Simulation summary

[DFT-HSE06] orthorhombic Tl3IBr2 (Cmcm, #63): theoretical electronic band gap = 2.3 eV
[r2SCAN+D4] alpha-ZrNI: theoretical electronic band gap = 1.7 eV
[DFT-HSE06] monoclinic AgKF4 (C2/m, #12): theoretical electronic band gap = 4.0 eV
[DFT-PBEsol] tetragonal TcLaPO (P4/nmm, #129): theoretical electronic band gap = 0.0 eV
[r2SCAN+U] NaLi2CoF6 (R3): theoretical electronic band gap = 2.5 eV
[DD-r2SCANH with spin-orbit coupling] Hg3(BO3)2 (R-3c): theoretical electronic band gap = 5.1 eV
[DFT-HSE06] tetragonal CdNa2O2 (I4/mmm, #139): theoretical electronic band gap = 2.7 eV
[DFT-HSE06] orthorhombic Pt3Cs2Se4 (Fmmm, #69): theoretical electronic band gap = 2.2 eV
[DFT-HSE06] Li2GeTe2 (P-3m1): theoretical electronic band gap = 2.0 eV
[DFT-HSE06] cubic ErNaRb2F6 (Fm-3m, #225) (remark: 4f levels left out): theoretical electronic band gap = 8.9 eV
[DFT-HSE06] orthorhombic VSbO5 (Cmcm, #63): theoretical electronic band gap = 3.3 eV
[r2SCAN+rVV10] Ca3Ti2O7 (Cmc21): theoretical electronic band gap = 2.9 eV; vs experiment: band gap = 3.94 eV (single crystal, 300 K, optical absorption)